Relaxed structures from a DFT study of W on Cd's site in CdS (P63mc)

They can include metastable forms and reference structures, such as a clean host or a free molecule. Learned potentials proposed many of the starting structures, and made any amorphous part.

A periodic cell (Cd47S48W, charge +3, atomic moments summing to 0.8 μB), relaxed in r2SCAN+rVV10:
96
Lattice="0 0 13.4722 12.4308 7.1769 0 0 14.3539 0" pbc="T T T"
Cd 4.24 2.46 0.02
Cd 2.194 6.044 0.044
Cd 6.217 5.986 0.009
Cd 2.052 13.033 0.045
Cd 6.207 13.153 0.013
Cd 10.244 13.2 0.043
Cd 12.42 16.736 0.011
Cd 10.361 20.192 0.037
Cd 8.19 9.635 0.06
S 0.014 2.394 2.237
S 4.155 2.415 2.521
S 2.095 5.971 2.534
S 6.231 5.985 2.53
S 0.008 9.56 2.532
S 4.155 9.568 2.515
S 2.057 13.15 2.542
S 10.35 13.141 2.541
S 6.215 13.159 2.534
S 8.299 16.744 2.508
S 10.383 20.323 2.528
S 8.306 9.586 2.552
Cd 4.185 4.803 3.404
Cd 0.011 4.902 3.387
Cd 10.286 8.31 3.383
Cd 2.089 8.396 3.38
Cd 6.207 8.369 3.384
Cd 0.002 11.923 3.41
Cd 4.164 11.943 3.382
Cd 8.263 11.979 3.415
Cd 2.221 15.48 3.41
Cd 6.248 15.546 3.374
Cd 10.361 15.564 3.379
Cd 8.282 19.12 3.376
S 2.071 1.203 5.898
S 0.01 4.77 5.884
S 4.152 4.781 5.921
S 2.083 8.368 5.901
S 6.227 8.376 5.905
S 10.38 8.376 5.883
S 0.007 11.961 5.927
S 4.145 11.961 5.904
S 8.298 11.96 5.933
S 10.367 15.539 5.901
S 6.218 15.552 5.897
S 8.302 19.137 5.898
Cd 0.004 2.393 6.708
Cd 2.087 5.987 6.718
Cd 6.233 5.984 6.716
Cd 0.007 9.557 6.718
Cd 4.153 9.567 6.729
Cd 8.289 9.566 6.725
Cd 2.083 13.144 6.73
Cd 6.216 13.161 6.72
Cd 10.365 13.162 6.732
Cd 4.167 16.749 6.732
Cd 8.296 16.743 6.717
Cd 10.362 20.326 6.726
S 0.015 2.389 9.263
S 2.09 5.987 9.274
S 6.237 5.988 9.251
S 0.009 9.555 9.252
S 4.156 9.569 9.268
S 8.301 9.565 9.282
S 10.376 13.149 9.29
S 2.083 13.151 9.291
S 6.218 13.159 9.255
S 4.16 16.747 9.291
S 8.299 16.741 9.257
S 10.368 20.331 9.28
Cd 0.028 4.791 9.97
Cd 4.179 4.804 10.043
Cd 10.365 8.364 9.979
Cd 0.005 11.931 10.045
Cd 8.276 11.97 10.049
Cd 2.094 15.542 9.954
Cd 2.084 8.391 10.072
Cd 6.214 8.369 10.076
Cd 4.169 11.949 10.082
Cd 6.246 15.539 10.073
Cd 10.367 15.559 10.07
Cd 8.284 19.123 10.061
S 4.138 4.785 12.59
S 8.283 4.803 12.609
S 2.05 8.364 12.618
S 6.24 8.369 12.622
S 4.133 11.978 12.627
S 8.283 11.952 12.598
S 6.197 15.535 12.619
S 10.37 15.527 12.616
S 12.426 19.135 12.592
S 10.58 8.526 12.703
S 12.398 11.7 12.717
S 1.854 1.302 12.759
W 0.003 2.392 13.454
Cd 4.145 9.566 13.46
Cd 8.287 16.742 13.453

A periodic cell (Cd23S24W, charge +4), relaxed in HSE06 with forces of up to 0.13 eV/Å left:
48
Lattice="8.2872 0 -6.7361 -4.1436 7.1769 -6.7361 4.1436 7.1769 6.7361" pbc="T T T"
Cd 1.909 8.257 -10.068
S 4.128 4.784 -7.591
S 2.081 8.363 -7.597
S 6.206 8.398 -7.601
Cd 3.974 2.496 -6.667
Cd 2.072 5.986 -6.704
Cd 6.021 6.092 -6.693
Cd 4.136 9.57 -6.712
Cd 8.276 9.56 -6.702
Cd 0.18 9.675 -6.685
Cd 6.204 12.943 -6.694
S 8.293 2.389 -4.53
S 4.152 2.429 -4.174
S -2.093 5.972 -4.166
S 2.079 6.013 -4.175
S 6.201 5.99 -4.226
S 0.02 9.587 -4.217
S 4.147 9.577 -4.203
S 8.266 9.56 -4.173
S 6.226 13.147 -4.225
Cd 0.026 4.778 -3.613
Cd 4.138 4.832 -3.368
Cd 2.098 8.401 -3.356
Cd 6.188 8.38 -3.36
Cd 4.167 11.94 -3.355
Cd 8.262 11.936 -3.37
Cd 0.052 11.953 -3.357
Cd 8.264 4.98 -3.34
Cd -1.88 8.297 -3.333
S 4.149 4.789 -0.854
S 8.262 4.771 -0.868
S 6.234 8.341 -0.829
S 2.034 8.358 -0.824
S -0.005 11.947 -0.843
S 4.156 11.988 -0.824
S 1.795 1.348 -0.738
S -0.005 4.469 -0.738
S 10.621 8.527 -0.726
Cd 4.141 9.563 -0.09
W 0 2.391 -0.002
Cd 6.217 5.971 0.032
Cd 2.248 6.063 0.078
Cd 2.059 12.944 0.081
S 4.144 9.564 2.485
S 2.102 5.954 2.57
S 6.245 5.963 2.562
Cd 2.067 8.383 3.129
Cd 6.211 8.361 3.117

A periodic cell (Cd23S24W, charge +3, net moment 1 μB), relaxed in HSE06:
48
Lattice="8.2872 0 -6.7361 -4.1436 7.1769 -6.7361 4.1436 7.1769 6.7361" pbc="T T T"
Cd 2.011 8.301 -10.109
S 4.13 4.772 -7.583
S 2.068 8.37 -7.609
S 6.201 8.371 -7.597
Cd 4.046 2.456 -6.668
Cd 2.07 5.985 -6.723
Cd 6.096 6.025 -6.714
Cd 8.276 9.548 -6.711
Cd 4.131 9.567 -6.722
Cd 6.217 13.01 -6.716
S 8.299 2.39 -4.497
S 4.159 2.411 -4.158
S -2.072 5.965 -4.165
S 2.077 6.001 -4.188
S 6.218 5.981 -4.223
S 0.016 9.579 -4.235
S 4.159 9.575 -4.206
S 8.294 9.551 -4.179
S 6.232 13.149 -4.23
Cd 0.037 4.762 -3.512
Cd 4.146 4.824 -3.374
Cd 8.286 4.898 -3.374
Cd 2.098 8.393 -3.376
Cd 6.211 8.373 -3.367
Cd 0.043 11.95 -3.37
Cd 4.168 11.949 -3.361
Cd 8.274 11.934 -3.372
Cd -1.915 8.312 -3.346
S 4.149 4.793 -0.851
S 8.28 4.777 -0.876
S -0.041 4.511 -0.762
S 2.038 8.346 -0.84
S 6.247 8.352 -0.83
S 10.575 8.533 -0.771
S -0.004 11.94 -0.846
S 4.139 11.988 -0.827
S 1.846 1.294 -0.711
Cd 4.143 9.56 -0.081
W 0 2.387 -0.016
Cd 4.238 2.459 0.006
Cd 6.223 5.976 0.022
Cd 2.194 6.031 0.055
Cd 2.049 13.022 0.06
S 4.156 9.562 2.487
S 2.1 5.967 2.558
S 6.242 5.978 2.561
Cd 2.093 8.383 3.241
Cd 6.214 8.37 3.216

A periodic cell (Cd23S24W, charge +2, net moment 2 μB), relaxed in HSE06 with forces of up to 0.15 eV/Å left:
48
Lattice="8.2872 0 -6.7361 -4.1436 7.1769 -6.7361 4.1436 7.1769 6.7361" pbc="T T T"
Cd 2.031 8.333 -10.117
S 4.123 4.779 -7.576
S 2.064 8.38 -7.602
S 6.204 8.366 -7.605
Cd 4.092 2.435 -6.691
Cd 2.058 5.989 -6.726
Cd 6.139 6.002 -6.736
Cd 8.279 9.549 -6.725
Cd 4.139 9.568 -6.722
Cd 6.223 13.081 -6.734
S 8.291 2.393 -4.431
S 4.144 2.404 -4.169
S -2.073 5.974 -4.165
S 2.063 5.992 -4.187
S 6.212 5.985 -4.227
S 0.01 9.579 -4.221
S 4.149 9.576 -4.199
S 8.293 9.557 -4.186
S 6.225 13.157 -4.223
Cd 0.016 4.765 -3.444
Cd 4.141 4.814 -3.377
Cd 8.274 4.852 -3.383
Cd -2.003 8.357 -3.383
Cd 2.084 8.385 -3.368
Cd 6.212 8.376 -3.37
Cd 8.273 11.944 -3.371
Cd 0.032 11.956 -3.367
Cd 4.155 11.962 -3.369
S 8.289 4.781 -0.869
S 1.893 1.286 -0.763
S 0 4.585 -0.769
S 4.146 4.79 -0.845
S 2.049 8.339 -0.831
S 6.246 8.362 -0.833
S 10.519 8.471 -0.768
S 0 11.944 -0.836
S 4.125 11.989 -0.831
Cd 4.142 9.565 -0.065
W -0.007 2.389 -0.022
Cd 4.193 2.437 0.005
Cd 2.139 5.992 0.047
Cd 6.221 5.977 0.011
Cd 2.047 13.082 0.051
S 4.149 9.57 2.494
S 2.087 5.977 2.567
S 6.23 5.989 2.55
Cd 2.09 8.389 3.29
Cd 6.201 8.377 3.294

A periodic cell (Cd23S24W, charge +1, net moment 3 μB), relaxed in HSE06:
48
Lattice="8.2872 0 -6.7361 -4.1436 7.1769 -6.7361 4.1436 7.1769 6.7361" pbc="T T T"
S 4.119 4.784 -7.574
S 2.066 8.377 -7.621
S 6.177 8.406 -7.625
Cd 6.237 13.143 -6.764
Cd 4.162 2.414 -6.716
Cd 2.057 5.987 -6.73
Cd 6.124 6.047 -6.734
Cd 8.266 9.539 -6.725
Cd 4.119 9.591 -6.726
S 8.304 2.442 -4.453
S 4.147 2.403 -4.18
S -2.065 5.975 -4.169
S 2.053 5.99 -4.186
S 6.195 6.005 -4.209
S 0.004 9.572 -4.233
S 4.144 9.574 -4.197
S 8.301 9.558 -4.183
S 6.231 13.167 -4.231
Cd 6.23 1.197 -3.423
Cd 0.006 4.782 -3.354
Cd 4.135 4.81 -3.372
Cd 8.264 4.817 -3.4
Cd -2.068 8.388 -3.424
Cd 2.071 8.383 -3.362
Cd 6.216 8.386 -3.351
Cd 0.021 11.95 -3.369
Cd 4.166 11.97 -3.375
Cd 8.28 11.955 -3.371
S 8.29 4.802 -0.868
S 1.967 1.13 -0.785
S 4.109 4.771 -0.832
S 2.054 8.34 -0.82
S 6.258 8.36 -0.814
S 10.535 8.468 -0.767
S 0.001 11.927 -0.836
S 4.156 11.935 -0.838
S -0.086 4.697 -0.73
W 0.077 2.407 -0.09
Cd 4.146 2.381 -0.024
Cd 2.069 5.973 0.046
Cd 6.198 5.958 -0.004
Cd 4.153 9.537 -0.02
Cd 2.077 13.038 0.042
S 6.226 5.973 2.535
S 4.163 9.58 2.539
S 2.082 5.989 2.574
Cd 6.222 8.357 3.33
Cd 2.099 8.39 3.356

A periodic cell (Cd23S24W, net moment 4 μB), relaxed in HSE06:
48
Lattice="8.2872 0 -6.7361 -4.1436 7.1769 -6.7361 4.1436 7.1769 6.7361" pbc="T T T"
Cd 4.158 4.79 -10.11
S 4.146 4.779 -7.571
S 2.078 8.364 -7.626
S 6.209 8.368 -7.633
W 8.138 2.322 -6.863
Cd 6.239 5.968 -6.776
Cd 6.193 13.073 -6.753
Cd 4.082 2.407 -6.703
Cd -2.075 6.014 -6.717
Cd 2.078 5.986 -6.74
Cd 4.142 9.537 -6.737
Cd 8.268 9.557 -6.746
S 8.281 2.401 -4.457
S 4.141 2.407 -4.172
S -2.044 5.987 -4.173
S 2.081 5.997 -4.195
S 6.229 5.999 -4.233
S 0.026 9.59 -4.223
S 4.157 9.579 -4.204
S 8.294 9.571 -4.201
S 6.228 13.149 -4.216
Cd 6.25 1.207 -3.436
Cd 4.168 4.815 -3.371
Cd 8.29 4.762 -3.434
Cd -2.079 8.418 -3.446
Cd 2.082 8.389 -3.36
Cd 6.224 8.374 -3.36
Cd 10.356 8.376 -3.362
Cd 0.034 11.969 -3.361
Cd 2.085 1.204 -3.316
Cd 0.028 4.8 -3.323
Cd 4.166 11.968 -3.346
S 8.265 4.739 -0.887
S 1.985 1.271 -0.755
S 4.158 4.794 -0.835
S 10.295 8.332 -0.786
S 2.061 8.366 -0.822
S 6.184 8.367 -0.822
S 0.019 11.958 -0.825
S 4.136 11.972 -0.81
S 0.043 4.683 -0.75
Cd 4.161 2.394 -0.032
Cd 2.097 5.979 0.023
Cd 6.231 5.969 0.01
Cd 4.12 9.576 0.024
S 2.096 5.987 2.56
S 6.245 6.003 2.553
S 4.15 9.579 2.576

A periodic cell (Cd23S24W, charge -2), relaxed in HSE06:
48
Lattice="8.2872 0 -6.7361 -4.1436 7.1769 -6.7361 4.1436 7.1769 6.7361" pbc="T T T"
Cd 4.156 4.802 -10.084
Cd 6.162 8.443 -10.149
S 2.06 8.374 -7.601
S 6.187 8.369 -7.607
S 4.138 4.765 -7.55
Cd 6.231 5.971 -6.752
Cd -0.025 9.541 -6.751
Cd -2.073 5.981 -6.717
Cd 2.064 5.98 -6.746
Cd 4.129 9.575 -6.722
Cd 8.255 9.554 -6.733
S 8.277 2.393 -4.506
S 4.151 2.401 -4.181
S -2.06 6.007 -4.176
S 2.077 5.993 -4.202
S 6.228 5.984 -4.206
S 0.007 9.581 -4.209
S 4.154 9.575 -4.185
S 8.305 9.582 -4.188
S 6.234 13.17 -4.202
Cd 2.08 1.198 -3.366
Cd 6.273 1.233 -3.411
Cd 8.288 4.712 -3.396
Cd 0.007 4.797 -3.362
Cd 4.157 4.804 -3.36
Cd 2.07 8.384 -3.361
Cd 6.234 8.371 -3.367
Cd 0.008 11.964 -3.35
Cd 4.163 11.981 -3.37
S 1.934 1.244 -0.805
S -0.007 4.606 -0.804
S 4.092 4.769 -0.82
S 8.287 4.788 -0.849
S 2.042 8.335 -0.823
S 6.237 8.342 -0.827
S 10.515 8.468 -0.792
S 4.132 11.95 -0.832
S -0.001 11.954 -0.816
W 0.02 2.383 -0.122
Cd 6.186 5.935 -0.005
Cd 2.012 5.953 0.049
Cd 10.354 6.014 -0.015
Cd 4.14 9.537 -0.03
Cd 8.313 9.538 0.014
S 6.222 5.983 2.54
S 4.166 9.586 2.51
S 2.074 5.997 2.585
Cd 2.1 8.4 3.385

A periodic cell (Cd23S24W), relaxed in HSE06:
48
Lattice="8.2872 0 -6.7361 -4.1436 7.1769 -6.7361 4.1436 7.1769 6.7361" pbc="T T T"
Cd 4.14 4.788 -10.097
Cd 6.186 8.399 -10.127
S 4.125 4.773 -7.559
S 2.061 8.372 -7.575
S 6.203 8.355 -7.578
Cd 6.212 5.954 -6.751
Cd 4.167 2.376 -6.714
Cd -2.09 6.004 -6.699
Cd 2.06 5.979 -6.719
Cd -0.024 9.553 -6.732
Cd 4.137 9.56 -6.717
Cd 8.278 9.553 -6.729
S 8.283 2.403 -4.384
S 4.145 2.391 -4.17
S -2.06 5.983 -4.161
S 2.072 5.982 -4.18
S 6.214 5.986 -4.205
S 0.003 9.574 -4.188
S 4.144 9.577 -4.179
S 8.298 9.567 -4.187
S 6.222 13.165 -4.208
Cd 6.25 1.211 -3.385
Cd 4.151 4.789 -3.351
Cd 8.285 4.776 -3.393
Cd 2.069 8.372 -3.352
Cd 6.223 8.373 -3.365
Cd 4.155 11.978 -3.361
Cd 2.069 1.21 -3.331
Cd 0.012 4.773 -3.332
Cd 0.019 11.96 -3.347
S 1.92 1.276 -0.762
S -0.001 4.61 -0.766
S 4.144 4.778 -0.814
S 8.294 4.778 -0.846
S 2.062 8.337 -0.813
S 6.233 8.364 -0.825
S 10.495 8.457 -0.781
S 0.005 11.951 -0.811
S 4.116 11.978 -0.821
W -0.008 2.387 -0.027
Cd 2.061 5.944 0.032
Cd 6.217 5.97 0.014
Cd 10.36 6.001 -0.018
Cd 4.144 9.563 -0.021
S 4.157 9.577 2.518
S 2.084 5.991 2.573
S 6.222 5.996 2.554
Cd 2.097 8.396 3.38

A periodic cell (Cd23S24W, net moment 4 μB), relaxed in HSE06 with forces of up to 0.11 eV/Å left:
48
Lattice="8.2872 0 -6.7361 -4.1436 7.1769 -6.7361 4.1436 7.1769 6.7361" pbc="T T T"
Cd 4.144 4.79 -10.095
S 4.136 4.778 -7.554
S 2.086 8.368 -7.602
S 6.198 8.375 -7.599
W 8.234 2.352 -6.804
Cd 4.125 2.393 -6.713
Cd -2.071 5.976 -6.707
Cd 2.066 5.983 -6.725
Cd 6.208 5.979 -6.745
Cd 0.011 9.559 -6.742
Cd 4.138 9.562 -6.716
Cd 8.273 9.554 -6.735
Cd 6.207 13.13 -6.749
S 8.306 2.425 -4.398
S 4.144 2.396 -4.176
S -2.058 5.982 -4.163
S 2.064 5.98 -4.18
S 6.21 5.988 -4.204
S 0.016 9.577 -4.205
S 4.147 9.577 -4.181
S 8.293 9.573 -4.192
S 6.229 13.169 -4.209
Cd 6.258 1.222 -3.412
Cd 4.149 4.793 -3.355
Cd 8.288 4.785 -3.393
Cd -2.083 8.404 -3.406
Cd 6.222 8.373 -3.357
Cd 10.361 8.379 -3.359
Cd 4.161 11.978 -3.357
Cd 2.084 1.194 -3.318
Cd 0.006 4.789 -3.301
Cd 2.075 8.374 -3.35
Cd 0.019 11.958 -3.349
S 8.273 4.766 -0.852
S 2.016 1.223 -0.751
S 4.138 4.779 -0.816
S 2.067 8.363 -0.81
S 6.205 8.364 -0.817
S 10.356 8.372 -0.796
S 0.008 11.956 -0.811
S 4.14 11.959 -0.818
S 0.005 4.705 -0.725
Cd 2.076 5.97 0.033
Cd 6.212 5.971 0.012
Cd 4.139 9.566 0.017
S 2.092 5.989 2.568
S 6.224 5.992 2.556
S 4.158 9.578 2.579

A periodic cell (Cd23S24W, net moment 2 μB), relaxed in HSE06:
48
Lattice="8.2872 0 -6.7361 -4.1436 7.1769 -6.7361 4.1436 7.1769 6.7361" pbc="T T T"
Cd 6.167 8.414 -10.168
S 4.136 4.766 -7.564
S 2.066 8.371 -7.596
S 6.174 8.384 -7.628
Cd 4.18 2.376 -6.705
Cd 2.071 5.976 -6.736
Cd 6.185 6.001 -6.746
Cd 8.254 9.542 -6.736
Cd 4.125 9.588 -6.727
S 8.252 2.436 -4.476
S 4.149 2.395 -4.165
S -2.07 5.992 -4.181
S 2.066 5.986 -4.194
S 6.208 5.998 -4.208
S -0.008 9.573 -4.217
S 4.141 9.575 -4.192
S 8.301 9.56 -4.191
S 6.23 13.162 -4.22
Cd 6.26 1.204 -3.405
Cd 0.006 4.792 -3.354
Cd 4.147 4.801 -3.363
Cd 8.278 4.778 -3.4
Cd 2.063 8.378 -3.368
Cd 6.218 8.38 -3.356
Cd 0.012 11.955 -3.364
Cd 4.163 11.975 -3.372
Cd 8.286 11.957 -3.365
S 8.289 4.804 -0.856
S 1.975 1.193 -0.802
S -0.03 4.64 -0.772
S 4.111 4.777 -0.822
S 2.043 8.336 -0.827
S 6.246 8.361 -0.817
S 10.543 8.479 -0.763
S -0.007 11.939 -0.829
S 4.145 11.947 -0.836
W 0.083 2.389 -0.105
Cd 4.143 2.38 -0.017
Cd 2.055 5.965 0.047
Cd 6.197 5.962 0
Cd 10.366 5.993 -0.022
Cd 4.14 9.541 -0.03
Cd 2.068 13.094 0.021
S 6.22 5.982 2.544
S 4.151 9.586 2.521
S 2.079 5.998 2.574
Cd 6.211 8.376 3.333
Cd 2.098 8.393 3.39

A periodic cell (Cd23S24W, net moment 4 μB), relaxed in HSE06:
48
Lattice="8.2872 0 -6.7361 -4.1436 7.1769 -6.7361 4.1436 7.1769 6.7361" pbc="T T T"
S 4.142 4.765 -7.571
S 2.082 8.364 -7.608
S 6.192 8.382 -7.632
Cd 6.204 5.99 -6.765
Cd 4.163 2.376 -6.726
Cd 2.072 5.976 -6.745
Cd 8.263 9.545 -6.737
Cd 4.136 9.566 -6.731
S 8.249 2.422 -4.418
S 4.141 2.405 -4.19
S -2.065 5.984 -4.188
S 2.061 5.99 -4.201
S 6.204 5.998 -4.224
S -0.004 9.573 -4.228
S 4.144 9.574 -4.197
S 8.299 9.559 -4.189
S 6.221 13.153 -4.216
Cd 6.232 1.203 -3.416
Cd 4.142 4.803 -3.372
Cd 8.274 4.782 -3.416
Cd -2.114 8.41 -3.446
Cd 2.062 8.381 -3.365
Cd 6.218 8.377 -3.356
Cd 0.005 11.953 -3.364
Cd 4.155 11.971 -3.364
Cd 8.289 11.959 -3.372
Cd 0.006 4.799 -3.326
Cd 10.363 8.379 -3.306
S 8.276 4.767 -0.872
S 2.057 1.183 -0.823
S 0.01 4.739 -0.756
S 4.134 4.787 -0.834
S 2.063 8.368 -0.825
S 6.217 8.367 -0.817
S -0.011 11.943 -0.827
S 4.143 11.95 -0.826
S 10.44 8.398 -0.742
W 0.081 2.394 -0.082
Cd 4.149 2.388 -0.034
Cd 2.077 5.98 0.031
Cd 6.213 5.964 -0.008
Cd 10.345 5.969 -0.023
Cd 4.136 9.558 0.011
Cd 2.061 13.127 0.004
S 6.217 5.977 2.535
S 2.08 5.998 2.568
S 4.139 9.579 2.571
Cd 6.223 8.368 3.353

A periodic cell (Cd23S24W, charge +1, net moment 1 μB), relaxed in HSE06:
48
Lattice="8.2872 0 -6.7361 -4.1436 7.1769 -6.7361 4.1436 7.1769 6.7361" pbc="T T T"
Cd 2.09 8.357 -10.123
S 4.129 4.768 -7.57
S 2.062 8.378 -7.592
S 6.192 8.359 -7.612
Cd 6.187 5.974 -6.754
Cd 4.149 2.393 -6.694
Cd 2.065 5.985 -6.732
Cd 8.265 9.545 -6.733
Cd 4.136 9.57 -6.725
Cd 6.218 13.133 -6.748
S 8.266 2.413 -4.423
S 4.15 2.396 -4.155
S -2.063 5.977 -4.169
S 2.068 5.988 -4.194
S 6.221 5.986 -4.224
S -0.005 9.578 -4.221
S 4.146 9.578 -4.195
S 8.296 9.557 -4.192
S 6.225 13.157 -4.225
Cd 0.023 4.77 -3.376
Cd 4.15 4.808 -3.374
Cd 8.289 4.806 -3.397
Cd -2.067 8.382 -3.406
Cd 2.069 8.382 -3.378
Cd 6.216 8.373 -3.37
Cd 0.025 11.956 -3.366
Cd 4.157 11.971 -3.37
Cd 8.281 11.951 -3.37
S 8.29 4.788 -0.864
S 1.921 1.269 -0.769
S -0.002 4.591 -0.772
S 4.145 4.793 -0.838
S 2.042 8.335 -0.838
S 6.244 8.371 -0.832
S 10.513 8.466 -0.78
S -0.006 11.945 -0.831
S 4.121 11.985 -0.832
Cd 4.136 9.56 -0.059
W 0.01 2.377 -0.037
Cd 4.149 2.408 -0.018
Cd 2.096 5.97 0.031
Cd 6.218 5.983 0.009
Cd 2.046 13.128 0.035
S 4.145 9.577 2.493
S 2.088 5.985 2.559
S 6.225 5.997 2.552
Cd 2.093 8.388 3.346
Cd 6.2 8.39 3.335

A periodic cell (Cd23S24W, charge +4), relaxed in DD-RSH-CAM:
48
Lattice="8.2872 0 -6.7361 -4.1436 7.1769 -6.7361 4.1436 7.1769 6.7361" pbc="T T T"
Cd 1.917 8.261 -10.071
S 4.13 4.782 -7.591
S 2.083 8.363 -7.598
S 6.205 8.399 -7.601
Cd 3.98 2.493 -6.668
Cd 2.075 5.986 -6.703
Cd 6.028 6.089 -6.699
Cd 4.136 9.57 -6.709
Cd 8.274 9.562 -6.701
Cd 0.176 9.67 -6.69
Cd 6.203 12.948 -6.698
S 8.294 2.388 -4.539
S 4.154 2.43 -4.173
S -2.094 5.973 -4.164
S 2.078 6.015 -4.173
S 6.203 5.989 -4.23
S 0.018 9.586 -4.22
S 4.148 9.577 -4.199
S 8.266 9.558 -4.17
S 6.227 13.149 -4.228
Cd 0.025 4.777 -3.608
Cd 4.139 4.834 -3.37
Cd 2.096 8.403 -3.354
Cd 6.188 8.378 -3.358
Cd 4.17 11.941 -3.354
Cd 8.26 11.935 -3.371
Cd 0.053 11.952 -3.358
Cd 8.263 4.972 -3.343
Cd -1.885 8.3 -3.335
S 4.147 4.788 -0.854
S 8.261 4.77 -0.869
S 6.236 8.339 -0.825
S 2.031 8.357 -0.822
S -0.004 11.948 -0.843
S 4.156 11.99 -0.821
S 1.788 1.353 -0.735
S -0.002 4.465 -0.736
S 10.624 8.527 -0.726
Cd 4.141 9.562 -0.091
W -0.004 2.391 -0.005
Cd 6.215 5.968 0.033
Cd 2.243 6.06 0.078
Cd 2.059 12.953 0.08
S 4.144 9.564 2.485
S 2.101 5.952 2.572
S 6.247 5.964 2.564
Cd 2.068 8.382 3.133
Cd 6.211 8.363 3.123

A periodic cell (Cd23S24W, charge +3, net moment 1 μB), relaxed in DD-RSH-CAM with forces of up to 0.20 eV/Å left:
48
Lattice="8.2872 0 -6.7361 -4.1436 7.1769 -6.7361 4.1436 7.1769 6.7361" pbc="T T T"
Cd 2.017 8.305 -10.114
S 4.131 4.771 -7.583
S 2.067 8.371 -7.612
S 6.201 8.371 -7.599
Cd 4.052 2.455 -6.668
Cd 2.071 5.986 -6.723
Cd 6.098 6.024 -6.716
Cd 8.275 9.549 -6.712
Cd 4.131 9.567 -6.722
Cd 6.217 13.018 -6.719
S 8.303 2.39 -4.509
S 4.16 2.41 -4.156
S -2.071 5.966 -4.163
S 2.075 6.001 -4.187
S 6.22 5.979 -4.224
S 8.295 9.55 -4.178
S 0.015 9.579 -4.237
S 4.16 9.575 -4.205
S 6.232 13.151 -4.231
Cd 0.036 4.761 -3.507
Cd 4.146 4.824 -3.375
Cd 8.286 4.893 -3.378
Cd 2.097 8.394 -3.375
Cd 6.212 8.372 -3.366
Cd 0.043 11.949 -3.37
Cd 4.169 11.949 -3.36
Cd 8.273 11.934 -3.372
Cd -1.921 8.316 -3.35
S 4.148 4.792 -0.85
S 8.282 4.776 -0.878
S -0.045 4.502 -0.756
S 2.036 8.343 -0.838
S 6.25 8.352 -0.827
S 10.586 8.538 -0.772
S -0.005 11.941 -0.845
S 4.138 11.991 -0.825
S 1.835 1.295 -0.705
Cd 4.142 9.56 -0.082
W 0.001 2.387 -0.017
Cd 4.233 2.457 0.003
Cd 6.224 5.973 0.022
Cd 2.188 6.025 0.054
Cd 2.047 13.025 0.061
S 4.157 9.562 2.486
S 2.1 5.967 2.559
S 6.242 5.98 2.562
Cd 2.095 8.383 3.243
Cd 6.214 8.372 3.224

A periodic cell (Cd23S24W, charge +2, net moment 2 μB), relaxed in DD-RSH-CAM with forces of up to 0.14 eV/Å left:
48
Lattice="8.2872 0 -6.7361 -4.1436 7.1769 -6.7361 4.1436 7.1769 6.7361" pbc="T T T"
Cd 2.033 8.334 -10.119
S 4.124 4.779 -7.575
S 2.064 8.38 -7.603
S 6.203 8.365 -7.607
Cd 4.096 2.434 -6.691
Cd 2.059 5.99 -6.726
Cd 6.141 6 -6.739
Cd 8.278 9.549 -6.725
Cd 4.139 9.568 -6.722
Cd 6.223 13.084 -6.735
S 8.291 2.393 -4.433
S 4.144 2.404 -4.168
S -2.073 5.974 -4.164
S 2.062 5.992 -4.187
S 6.212 5.985 -4.228
S 0.009 9.578 -4.222
S 4.149 9.576 -4.198
S 8.294 9.556 -4.186
S 6.225 13.157 -4.224
Cd 0.015 4.764 -3.442
Cd 4.141 4.814 -3.377
Cd 8.274 4.849 -3.386
Cd -2.005 8.359 -3.386
Cd 2.083 8.385 -3.368
Cd 6.212 8.375 -3.37
Cd 8.273 11.944 -3.371
Cd 0.032 11.956 -3.367
Cd 4.156 11.962 -3.368
S 8.29 4.781 -0.87
S 1.891 1.286 -0.762
S 0 4.582 -0.768
S 4.146 4.789 -0.844
S 2.048 8.337 -0.829
S 6.248 8.362 -0.831
S 10.522 8.473 -0.767
S 0 11.945 -0.836
S 4.124 11.991 -0.83
Cd 4.142 9.565 -0.067
W -0.006 2.389 -0.021
Cd 4.19 2.436 0.003
Cd 2.137 5.989 0.047
Cd 6.222 5.976 0.011
Cd 2.046 13.086 0.051
S 4.149 9.57 2.493
S 2.087 5.977 2.568
S 6.23 5.99 2.551
Cd 2.091 8.389 3.292
Cd 6.2 8.378 3.296

A periodic cell (Cd23S24W, net moment 4 μB), relaxed in DD-RSH-CAM with forces of up to 0.12 eV/Å left:
48
Lattice="8.2872 0 -6.7361 -4.1436 7.1769 -6.7361 4.1436 7.1769 6.7361" pbc="T T T"
Cd 4.158 4.79 -10.11
S 4.145 4.78 -7.572
S 2.078 8.365 -7.628
S 6.207 8.369 -7.637
W 8.141 2.326 -6.851
Cd 6.239 5.969 -6.778
Cd 6.192 13.075 -6.757
Cd 4.085 2.406 -6.705
Cd -2.076 6.014 -6.717
Cd 2.078 5.988 -6.742
Cd 4.142 9.536 -6.737
Cd 8.267 9.557 -6.748
S 8.281 2.402 -4.439
S 4.14 2.407 -4.173
S -2.043 5.985 -4.173
S 2.081 5.997 -4.196
S 6.227 6.001 -4.234
S 0.027 9.59 -4.223
S 4.157 9.579 -4.202
S 8.292 9.571 -4.203
S 6.227 13.147 -4.218
Cd -2.078 8.416 -3.45
Cd 6.247 1.206 -3.439
Cd 4.167 4.815 -3.371
Cd 8.289 4.765 -3.438
Cd 2.082 8.389 -3.359
Cd 6.225 8.374 -3.359
Cd 10.353 8.374 -3.358
Cd 0.034 11.969 -3.361
Cd 2.086 1.203 -3.315
Cd 0.029 4.801 -3.32
Cd 4.165 11.968 -3.345
S 8.265 4.735 -0.89
S 1.996 1.261 -0.757
S 0.042 4.697 -0.75
S 4.162 4.795 -0.835
S 10.289 8.327 -0.787
S 2.062 8.366 -0.821
S 6.182 8.368 -0.82
S 0.019 11.956 -0.825
S 4.136 11.97 -0.809
Cd 4.16 2.394 -0.034
Cd 2.098 5.978 0.022
Cd 6.234 5.97 0.008
Cd 4.119 9.576 0.027
S 2.096 5.986 2.559
S 6.246 6.002 2.552
S 4.148 9.578 2.58
